Computed values

PET-OMat-S (machine-learned potential) gives monoclinic Ge2 N8 Si3 Sn1 (Pm) (at 10 GPa) a volume of 11 Å³/atom. revPBE predicts that BaAl2ZrO6 (R32) (at 4 GPa) has a volume of 11 Å³/atom. DFT-PBE gives CdInAlO4 (Imma) a volume of 13 Å³/atom. rev-vdW-DF2 predicts that rhombohedral C6 Ge1 Si7 (R3m) (at 2 GPa) has a volume of 12 Å³/atom. DFT-PBEsol predicts that Sc6CoTe2 (P-62m) (-0.5% uniaxial strain along [0001]) has a volume of 21 Å³/atom. DFT (LDA) gives GaAlSb2 (P3m1) a volume of 28 Å³/atom. When Rb (Im-3m) is measured, the volume is 88.23 Å³/atom (77 K, diffraction). PET-OMAD-S (machine-learned potential) predicts that cubic Rb (rubidium) (Im-3m) has a volume of 85 Å³/atom. DFT (LDA) gives rhombohedral cesium germanium trichloride a volume of 27 Å³/atom. PBE+D3(BJ) gives orthorhombic Al1 As6 B5 (Amm2) a volume of 18 Å³/atom. DFT-PBE predicts that triclinic Ge1 O8 Si2 Sn1 (P1) (+0.8% uniaxial strain along [001]) has a volume of 18 Å³/atom. PBE+D3 gives rhombohedral MgSiN2 (magnesium silicon nitride) (R3m) a volume of 11 Å³/atom. PET-OMAD-S (machine-learned potential) predicts that Lu2Ni12P7 (P-6) (+4.5% biaxial strain in the (0001) plane) has a volume of 12 Å³/atom. MACE-MPA-0 (machine-learned potential) predicts that orthorhombic Ge2 Hf1 O8 W1 (Cmm2) has a volume of 11 Å³/atom. As measured, ZrSiO4 (I41/amd) has a volume of 10.90 Å³/atom (diffraction). MACE-MPA-0 (machine-learned potential) gives orthorhombic ZrSiO4 (zirconium orthosilicate) (P21212) a volume of 10 Å³/atom. In the lab, Ag (Fm-3m) shows a volume of 16.87 Å³/atom (diffraction). optB88-vdW gives Ag (Fm-3m) a volume of 18 Å³/atom. PET-OMAD-S (machine-learned potential) predicts that WRu3O8 (C2/m) (-3% biaxial strain in the (010) plane) has a volume of 11 Å³/atom.